Calculated properties

* trigonal In<sub>4</sub>Ga<sub>2</sub>P<sub>3</sub>As<sub>3</sub> (space group P3m1): r2SCAN single-crystal elastic constant C13 35.98 GPa, single-crystal elastic constant C33 135.4 GPa, single-crystal elastic constant C44 31.12 GPa, Poisson's ratio (Voigt–Reuss–Hill average) 0.273, Vickers hardness H<sub>V</sub> from an empirical formula 5.372 GPa, polycrystalline P-wave velocity 4.761 km s⁻¹
* trigonal GaB<sub>2</sub>NP<sub>2</sub> (space group P3m1): r2SCAN single-crystal elastic constant C13 52.57 GPa, single-crystal elastic constant C33 418.9 GPa, single-crystal elastic constant C44 116.5 GPa, Poisson's ratio (Voigt–Reuss–Hill average) 0.175, Vickers hardness H<sub>V</sub> from an empirical formula 21.31 GPa, polycrystalline P-wave velocity 9.541 km s⁻¹
* rhombohedral KScTe<sub>2</sub> (space group R-3m): AM05 single-crystal elastic constant C13 18.16 GPa, single-crystal elastic constant C33 53.20 GPa, single-crystal elastic constant C44 19.38 GPa, Poisson's ratio (Voigt–Reuss–Hill average) 0.246, polycrystalline P-wave velocity 3.549 km s⁻¹, transverse sound velocity v<sub>t</sub> of the polycrystalline aggregate 2.060 km s⁻¹
* tetragonal K<sub>2</sub>InH<sub>5</sub> (space group P4/mmm): vdW-DF-cx single-crystal elastic constant C13 8.32 GPa, single-crystal elastic constant C33 58.35 GPa, single-crystal elastic constant C44 9.39 GPa, Poisson's ratio (Voigt–Reuss–Hill average) 0.248, polycrystalline P-wave velocity 3.609 km s⁻¹, transverse sound velocity v<sub>t</sub> of the polycrystalline aggregate 2.088 km s⁻¹
* rhombohedral Mg<sub>5</sub>PbSSe<sub>5</sub> (space group R3): PBEsol single-crystal elastic constant C13 34.21 GPa, single-crystal elastic constant C33 46.58 GPa, single-crystal elastic constant C44 13.65 GPa, Poisson's ratio (Voigt–Reuss–Hill average) 0.379, polycrystalline P-wave velocity 3.850 km s⁻¹, transverse sound velocity v<sub>t</sub> of the polycrystalline aggregate 1.699 km s⁻¹
* tetragonal Na<sub>2</sub>MgSiS<sub>4</sub> (space group I-42m): PBEsol single-crystal elastic constant C13 15.30 GPa, single-crystal elastic constant C33 114.4 GPa, single-crystal elastic constant C44 8.30 GPa, Poisson's ratio (Voigt–Reuss–Hill average) 0.321, polycrystalline P-wave velocity 4.757 km s⁻¹, transverse sound velocity v<sub>t</sub> of the polycrystalline aggregate 2.442 km s⁻¹
* CsRbBr2F4 (space group R-3m): PBEsol single-crystal elastic constant C13 15.68 GPa, single-crystal elastic constant C33 44.37 GPa, single-crystal elastic constant C44 9.90 GPa, Poisson's ratio (Voigt–Reuss–Hill average) 0.355, polycrystalline P-wave velocity 2.477 km s⁻¹, transverse sound velocity v<sub>t</sub> of the polycrystalline aggregate 1.173 km s⁻¹
* trigonal CaMg<sub>5</sub>As<sub>4</sub> (space group P-3m1): PBEsol single-crystal elastic constant C13 28.73 GPa, single-crystal elastic constant C33 91.05 GPa, single-crystal elastic constant C44 32.59 GPa, Poisson's ratio (Voigt–Reuss–Hill average) 0.264, polycrystalline P-wave velocity 5.255 km s⁻¹, transverse sound velocity v<sub>t</sub> of the polycrystalline aggregate 2.977 km s⁻¹
* hcp Cu: PBEsol single-crystal elastic constant C13 102.1 GPa, single-crystal elastic constant C33 294.6 GPa, single-crystal elastic constant C44 48.94 GPa, Poisson's ratio (Voigt–Reuss–Hill average) 0.343, polycrystalline P-wave velocity 5.096 km s⁻¹, transverse sound velocity v<sub>t</sub> of the polycrystalline aggregate 2.492 km s⁻¹; vs experiment: Cu (Fm-3m): longitudinal speed of sound 4660 m/s (ultrasonic), transverse speed of sound 2.25 km/s (torsion wave in bar); Cu (fcc, Fm-3m): Poisson's ratio 0.34 (293 K)
* tetragonal Sc<sub>4</sub>HfTaCo<sub>6</sub> (space group I4/mmm): r2SCAN single-crystal elastic constant C13 67.34 GPa, single-crystal elastic constant C33 226.5 GPa, single-crystal elastic constant C44 70.67 GPa, maximum local spin moment 1.224 Bohr magnetons, Poisson's ratio (Voigt–Reuss–Hill average) 0.248, polycrystalline P-wave velocity 5.333 km s⁻¹
* La2Mn17 (space group R-3m): PBEsol (remark: doubtful) single-crystal elastic constant C13 99.87 GPa, single-crystal elastic constant C33 245.5 GPa, single-crystal elastic constant C44 64.95 GPa, maximum local spin moment 2.093 Bohr magnetons, Poisson's ratio (Voigt–Reuss–Hill average) 0.300, polycrystalline P-wave velocity 5.387 km s⁻¹
* Hf3SSe5 (space group P31m): r²SCAN+D3(BJ) single-crystal elastic constant C13 7.97 GPa, single-crystal elastic constant C33 35.88 GPa, single-crystal elastic constant C44 10.46 GPa, Poisson's ratio (Voigt–Reuss–Hill average) 0.214
* Y2PtZn (space group P4/mmm): WC single-crystal elastic constant C13 67.63 GPa, single-crystal elastic constant C33 127.6 GPa, single-crystal elastic constant C44 43.60 GPa, Poisson's ratio (Voigt–Reuss–Hill average) 0.310, polycrystalline P-wave velocity 4.104 km s⁻¹, transverse sound velocity v<sub>t</sub> of the polycrystalline aggregate 2.155 km s⁻¹
* tetragonal FeAl<sub>2</sub>B<sub>2</sub> (space group P4/mbm): PBEsol single-crystal elastic constant C13 90.95 GPa, single-crystal elastic constant C33 377.9 GPa, single-crystal elastic constant C44 91.93 GPa, maximum local spin moment 0.090 Bohr magnetons, Poisson's ratio (Voigt–Reuss–Hill average) 0.232, polycrystalline P-wave velocity 9.142 km s⁻¹
* tetragonal UCuP<sub>2</sub> (space group P4/nmm): r2SCAN single-crystal elastic constant C13 76.48 GPa, single-crystal elastic constant C33 191.1 GPa, single-crystal elastic constant C44 68.99 GPa, maximum local spin moment 2.189 Bohr magnetons, Poisson's ratio (Voigt–Reuss–Hill average) 0.263, polycrystalline P-wave velocity 4.736 km s⁻¹
* hexagonal PbTiTeO<sub>6</sub> (space group P-6c2): r2SCAN single-crystal elastic constant C13 57.39 GPa, single-crystal elastic constant C33 119.4 GPa, single-crystal elastic constant C44 29.24 GPa, Poisson's ratio (Voigt–Reuss–Hill average) 0.335, polycrystalline P-wave velocity 5.048 km s⁻¹, transverse sound velocity v<sub>t</sub> of the polycrystalline aggregate 2.515 km s⁻¹
* Ni3Al (space group I4/mmm): HISS (remark: doubtful: it relaxed to a cell whose proportions differ from the given one's by over 8%) single-crystal elastic constant C13 195.5 GPa, single-crystal elastic constant C33 215.6 GPa, single-crystal elastic constant C44 144.2 GPa, Poisson's ratio (Voigt–Reuss–Hill average) 0.355, polycrystalline P-wave velocity 6.091 km s⁻¹, transverse sound velocity v<sub>t</sub> of the polycrystalline aggregate 2.884 km s⁻¹; vs experiment: Ni3Al (cubic L12, Pm-3m): Poisson's ratio 0.305 (ceramic, 300 K)
* tetragonal Li (space group I4/mmm): rev-vdW-DF2 single-crystal elastic constant C13 12.55 GPa, single-crystal elastic constant C33 16.51 GPa, single-crystal elastic constant C44 11.72 GPa, Poisson's ratio (Voigt–Reuss–Hill average) 0.315, polycrystalline P-wave velocity 6.160 km s⁻¹, transverse sound velocity v<sub>t</sub> of the polycrystalline aggregate 3.200 km s⁻¹; vs experiment: Li (Im-3m): transverse speed of sound 2.3 km/s (polycrystal, 295 K, ultrasonic pulse-echo); Li (bcc, Im-3m): Poisson's ratio 0.36 (polycrystal, derived from measured elastic moduli); Li (phase not stated): longitudinal speed of sound 6030 m/s, or 6.03 km/s (83 K)
* tetragonal Na<sub>2</sub>MgTiS<sub>4</sub> (space group I-42m): PBEsol single-crystal elastic constant C13 14.59 GPa, single-crystal elastic constant C33 116.2 GPa, single-crystal elastic constant C44 3.85 GPa, Poisson's ratio (Voigt–Reuss–Hill average) 0.365
* LuYAsSb (space group R3m): PBEsol single-crystal elastic constant C13 55.28 GPa, single-crystal elastic constant C33 118.8 GPa, single-crystal elastic constant C44 66.17 GPa, Poisson's ratio (Voigt–Reuss–Hill average) 0.245, polycrystalline P-wave velocity 4.240 km s⁻¹, transverse sound velocity v<sub>t</sub> of the polycrystalline aggregate 2.464 km s⁻¹
* tetragonal ZnMnSi (space group P4/nmm): PBEsol (remark: not the ground state) single-crystal elastic constant C13 82.01 GPa, single-crystal elastic constant C33 296.4 GPa, single-crystal elastic constant C44 31.21 GPa, maximum local spin moment 1.739 Bohr magnetons, Poisson's ratio (Voigt–Reuss–Hill average) 0.328, polycrystalline P-wave velocity 5.870 km s⁻¹
* tetragonal Fe<sub>2</sub>NiZnN (space group P4/mmm): SOGGA single-crystal elastic constant C13 123.9 GPa, single-crystal elastic constant C33 376.4 GPa, single-crystal elastic constant C44 87.94 GPa, maximum local spin moment 1.821 Bohr magnetons, Poisson's ratio (Voigt–Reuss–Hill average) 0.288, polycrystalline P-wave velocity 6.465 km s⁻¹
* tetragonal TiAg (space group P4/mmm): LDA single-crystal elastic constant C13 116.0 GPa, single-crystal elastic constant C33 210.7 GPa, single-crystal elastic constant C44 81.44 GPa, Poisson's ratio (Voigt–Reuss–Hill average) 0.358, polycrystalline P-wave velocity 4.935 km s⁻¹, transverse sound velocity v<sub>t</sub> of the polycrystalline aggregate 2.318 km s⁻¹
* rhombohedral TlMnF<sub>6</sub> (space group R-3): r2SCAN single-crystal elastic constant C13 13.62 GPa, single-crystal elastic constant C33 45.22 GPa, single-crystal elastic constant C44 29.44 GPa, maximum local spin moment 2.879 Bohr magnetons, Poisson's ratio (Voigt–Reuss–Hill average) 0.068, polycrystalline P-wave velocity 2.395 km s⁻¹